Compound	Symmetry	System	Method	Remark	Highest Γ-point phonon frequency [cm⁻¹]	experiment
Fr$_{2}$MoOI$_{5}$	I4mm	ε_[110] = -1.5%, uniaxial	HSE06	not the ground state; without LO-TO splitting	1027	-
BaZrAs$_{2}$O$_{8}$	P$\bar{3}$	-	PBEsol	without LO-TO splitting	944	-
Ca2TeCl2	P-3m1	-	PBEsol	without LO-TO splitting	225	-
CsClF$_{6}$	R$\bar{3}$	under biaxial strain of +1.6% in the (0001) plane	r2SCAN+D3(BJ)-ATM	without LO-TO splitting	579	-
BeMgZn$_{2}$S$_{4}$	P$\bar{4}$2m	ε$_{biax}$ = -1.5% in the (100) plane, all other strains zero	r²SCAN	without LO-TO splitting	510	-
Mn$_{2}$Ni$_{3}$Ag	P4/mmm	-	PET-OMat-S (machine-learned potential)	without LO-TO splitting	251	-
NaYIn2Cl6	R3	-	r²SCAN	without LO-TO splitting	275	-
ScPdCoIn	F$\bar{4}$3m	-	PET-OMat-S (machine-learned potential)	without LO-TO splitting	222	-
La3FeSb	P4mm	-	HSE06	without LO-TO splitting	208	-
SrAu$_{2}$Zn	R$\bar{3}$m	-	PBEsol	without LO-TO splitting	173	-
BaPbSO$_{6}$	P312	-	r²SCAN	without LO-TO splitting	708	-
GaAl$_{3}$N$_{3}$P	Amm2	at 3 GPa	PBEsol	without LO-TO splitting	615	-
BaAu$_{3}$	R$\bar{3}$m	-	PET-OMat-S (machine-learned potential)	without LO-TO splitting	118	-
Mo$_{2}$SeTe$_{3}$	Pm	ε = +3% along [100], all other strain components zero	rVV10	without LO-TO splitting	288	-
Ga$_{2}$Si$_{2}$O$_{7}$	C2/m	-	PBEsol	without LO-TO splitting	1197	-
HfNb$_{2}$Au	P4/mmm	-	r²SCAN	without LO-TO splitting	173	-
Si$_{3}$Se$_{4}$	Pbam	ε_[010] = -0.8%, uniaxial	r²SCAN	without LO-TO splitting	383	-
Mg$_{2}$Hg$_{3}$Zn$_{3}$S$_{8}$	P3m1	-	PET-OMAD-S+D3(BJ) (machine-learned potential)	without LO-TO splitting	400	-
ScNb$_{2}$Al$_{4}$	I4/mmm	-	HSE06	without LO-TO splitting	416	-
Au2SiSe3	Cc	-	PET-OMat-S (machine-learned potential)	without LO-TO splitting	431	-
Ga$_{7}$P$_{2}$Bi$_{2}$Sb$_{3}$	R3m	-	SevenNet-l3i5 (machine-learned potential)	without LO-TO splitting	327	-
double perovskite Ba$_{2}$ScNbO$_{6}$	Fm$\bar{3}$m	at 16 GPa	PBEsol	without LO-TO splitting	890	-
La$_{3}$CuN$_{3}$	P4/mmm	-	PBEsol	without LO-TO splitting	608	-
Al$_{3}$SbS$_{4}$Se$_{2}$	Cm	-	PBEsol	without LO-TO splitting	502	-
CrB-type calcium monosilicide	Cmcm	-	BEEF-vdW	without LO-TO splitting	366	CaSi (Cmcm): highest zone-centre phonon 355.9 cm⁻¹ (film, micro-Raman at room temperature)
HfNi$_{4}$Pt	F$\bar{4}$3m	-	SevenNet-l3i5 (machine-learned potential)	without LO-TO splitting	373	-
IrAg2CuAl4	P3m1	+1.6% uniaxial strain along [11-20], other dimensions held	r²SCAN	without LO-TO splitting	368	-
HfZr$_{2}$Cu	P4/mmm	under biaxial strain of +0.8% in the (001) plane	PBEsol	without LO-TO splitting	180	-
MgZnSe2	R3m	-	MACE-MPA-0 (machine-learned potential)	without LO-TO splitting	277	-
Ti$_{4}$IrRh	P4/mmm	-	MACE-MPA-0 (machine-learned potential)	without LO-TO splitting	355	-
MgZrNi2	Fm-3m	+1.5% shear strain between [001] and [110]	PET-MAD-S 1.6 (machine-learned potential)	without LO-TO splitting	298	-
L10 CoPt	P4/mmm	-	MACE-MPA-0 (machine-learned potential)	without LO-TO splitting	189	-